[PBEsol] CuRhCo6Ta4 [Cm, No. 8], (100)-plane biaxial strain: -1.6%: lattice constant a = 8.487 Å, lattice constant b = 4.685 Å, lattice constant c = 7.542 Å, density = 13.78 g/cm³, mean distance to the nearest neighbour = 2.444 Å, shortest distance from Co to its first shell of neighbours = 2.305 Å
[PBEsol] Ti7C3N4 [I4mm, No. 107], P = 1.5 GPa: density of states within about 0.4 eV of the Fermi level = 0.315 states/eV per atom
[LDA] La2LuAlO6 [C2/m], -0.8% uniaxial strain along [001]: volume = 12.3 Å³ per atom
[RPBE] PbF2 [Fm-3m]: lowest optical phonon at the zone centre (negative if imaginary) = 68.07 cm⁻¹
[RPBE] GeSiO4 [Cmmm, No. 65], (100)-plane biaxial strain: +1%: energy relative to the unstrained cell = 3.341 meV/atom, mean in-plane stress, positive in tension = 5.822 GPa
[rigid-ion Morse (force field)] strontium titanium trioxide [R3m, No. 160] (remark: doubtful): volume = 12.1 Å³ per atom [observed: SrTiO3 (Pm-3m): volume = 11.91 Å³/atom (diffraction)]
[GFN1-xTB (tight binding)] wurtzite gallium mononitride, (0001)-plane biaxial strain: +1%: energy relative to the unstrained cell = 1.717 meV/atom, mean in-plane stress, positive in tension = 2.094 GPa
[PET-OMat-S (machine-learned potential)] FeBiO2S [P4mm, No. 99], +4.5% uniaxial deformation along [110], cell otherwise fixed: energy relative to the unstrained cell = 19.67 meV/atom, uniaxial stress, positive in tension = 7.823 GPa
[PBE] Mg2Cd2Se3Te [P3m1], +2.4% biaxial strain in the (0001) plane: lattice constant a = 4.511 Å, lattice constant c = 14.02 Å, density = 4.287 g/cm³, mean distance to the nearest neighbour = 2.661 Å, shortest distance from Te to its first shell of neighbours = 2.786 Å, longest distance from Te to its first shell of neighbours = 2.872 Å
[PBE0@PBE] Be2CaCS [P3m1, No. 156], (0001)-plane biaxial strain: +1.2%: computed band gap = 2.87 eV
[PBE] HgCd3S3Se [P3m1, No. 156] (remark: doubtful: the gap is so narrow that the bands may be inverted): mean electron effective mass = 0.05 electron masses
[revPBE] PtCdC2 [P4/nmm] (remark: doubtful): density of states within about 0.2 eV of the Fermi level = 0.056 states/eV per atom
[PBEsol] In4PAs2Sb [P3m1, No. 156]: volume = 29.0 Å³ per atom
[HSEsol] PbSb2Te4 [R-3m, No. 166]: computed band gap = 0.39 eV
[PBE] GeSi2N4 [R3m, No. 160], -2.4% [1-100] uniaxial strain: mean transverse strain = 0.448 %
[PET-MAD-S 1.6 (machine-learned potential)] HfSSe, 2D sheet: lowest optical phonon at the zone centre (negative if imaginary) = 114.7 cm⁻¹
[PBEsol] NiCo2RuSi8 [Cmmm, No. 65], (001)-plane biaxial strain: +1%: density of states within about 0.4 eV of the Fermi level = 0.341 states/eV per atom, energy relative to the unstrained cell = 1.942 meV/atom, mean in-plane stress, positive in tension = 2.331 GPa
[HSEsol] GaOsCa2O6 [Fm-3m, No. 225] (remark: not the ground state): largest spin moment on one atom = 1.391 μB
[PBE] PbFCl-type BaFI: volume = 30.4 Å³ per atom [observed: volume = 28.74 Å³/atom (diffraction)]
[optB88-vdW] 2H-SnS2 [P-3m1]: bulk modulus = 37 GPa [observed: bulk modulus = 29 GPa (berndtite, single crystal, linear P-V fit to 5 GPa, static compression)]
[PBE] cadmium metastannate [R32, No. 155], (11-20)-plane biaxial strain: -3%: mean electron effective mass = 0.16 electron masses
[SevenNet-l3i5+D3(BJ) (machine-learned potential)] Ga3In5Te3Se5 [Cm, No. 8] (remark: without LO-TO splitting): highest zone-center phonon frequency = 257 cm⁻¹
[SevenNet-0 (machine-learned potential)] Cu3InO2 [R-3m, No. 166] (remark: doubtful: it relaxed to a cell whose proportions differ from the given one's by over 8%): volume = 14.7 Å³ per atom
[HSE06@PBE] CuAu-ordered GaAlN2 [P-4m2], +3% shear strain between [110] and [001]: computed smallest direct gap = 4.110 eV